First-principles data

When Y3PdAg2 in P4/mmm is calculated with PET-MAD-S 1.6 (machine-learned potential), the mean atomic volume is 23.1 Å³ per atom. We ran HISS+SOC on Cs$_2$Li$_4$Br$_5$Cl in I$\bar{4}$2m and found that its mean atomic volume is 28.9 Å³ per atom. When Ge$_2$Sn$_4$SiC in Amm2 (uniaxial strain ∥ [100]: +0.8%) is calculated with HSE, the mean atomic volume is 25.0 Å³ per atom. When Ti$_7$TaC$_4$ in R3m is calculated with MACE-MPA-0 (machine-learned potential), the mean atomic volume is 13.3 Å³ per atom. When ZrZnGa$_2$ in P4/mmm (pressurized to 1.5 GPa) is calculated with HISS, the mean atomic volume is 16.3 Å³ per atom. When Ti$_4$C in I4$_1$/amd is calculated with PET-OMat-S (machine-learned potential), the mean atomic volume is 14.4 Å³ per atom. We ran r2SCAN+SOC on Na$_3$Hg$_2$In$_3$Te$_8$ in P$\bar{4}$ and found that its mean atomic volume is 37.6 Å³ per atom. We ran TPSS on Ir in I4/mmm and found that its mean atomic volume is 14.8 Å³ per atom. In experiments on Ir (Fm-3m), the volume is 14.15 Å³/atom (diffraction). When Cd2PbZnSTe3 in Amm2 is calculated with r²SCAN, the mean atomic volume is 30.4 Å³ per atom. When Ti$_3$Os in Immm is calculated with vdW-DF2, the mean atomic volume is 16.7 Å³ per atom. We ran EAM (force field) on CoNi$_3$ in C2/m and found that its mean atomic volume is 11.0 Å³ per atom. When NbSiC$_2$ in R3m is calculated with GGA-PBEsol, the mean atomic volume is 12.1 Å³ per atom. We ran HSE on Ca$_2$Pd$_3$Si in R$\bar{3}$m (-1% isotropic strain within the (11$\bar{2}$0) plane) and found that its mean atomic volume is 18.1 Å³ per atom. We ran GGA-PBEsol on zircon-type bismuth vanadate (uniaxial strain ∥ [100]: +0.8%) and found that its mean atomic volume is 14.3 Å³ per atom. When unstrained BiVO4 (I41/amd) is measured, the volume is 14.63 Å³/atom (diffraction). We ran PET-OMAD-S (machine-learned potential) on B-type scandium oxide in C2/m (uniaxial strain ∥ [001]: -0.75%) and found that its mean atomic volume is 10.9 Å³ per atom. Experiment gives unstrained Sc2O3 (Ia-3) a volume of 11.96 Å³/atom (diffraction). We ran HSE on Ag3CuAl2 in P3m1 and found that its mean atomic volume is 16.3 Å³ per atom.